Computed values

1. Fe6Co5NiPt2 [Amm2]: DFT-r2SCAN volume per atom 12.0 Å³/atom
2. Co2Pd2Ni5 [C2/m]: r2SCAN+rVV10 volume per atom 11.5 Å³/atom
3. Bi1 Ca2 F1 [P2<sub>1</sub>/c]: PET-MAD-S 1.6+D3(BJ) (machine-learned potential) volume per atom 26.2 Å³/atom
4. Al2 Ni4 Sc1 Ti1 [P4/mmm]: DFT-PBEsol volume per atom 12.9 Å³/atom
5. Br4 Cs1 H2 K1 [I422]: DFT-r2SCAN volume per atom 31.9 Å³/atom
6. Ba2NH [P-3m1]: DFT-HSE06 volume per atom 23.0 Å³/atom; vs experiment: Ba2NH (R-3m): volume = 23.97 Å³/atom (293 K, diffraction)
7. Zr4Zn6Al3Sn3 [Fmmm]: DFT-PBEsol volume per atom 17.5 Å³/atom
8. Co2 Ga5 La1 [Immm]: SevenNet-l3i5 (machine-learned potential) volume per atom 17.1 Å³/atom
9. Mg1 Pb4 Se5 [C2/m]: DFT-HSE06 volume per atom 27.7 Å³/atom
10. Mo3 Os2 Te8 W1 [P1]: PET-OMAD-S (machine-learned potential) volume per atom 24.7 Å³/atom
11. Ga1 Pd2 Sc2 [Immm]: DFT-PBEsol volume per atom 17.7 Å³/atom
12. As1 Cu1 Zn1 [P-3m1]: PET-MAD-S 1.6 (machine-learned potential) volume per atom 17.0 Å³/atom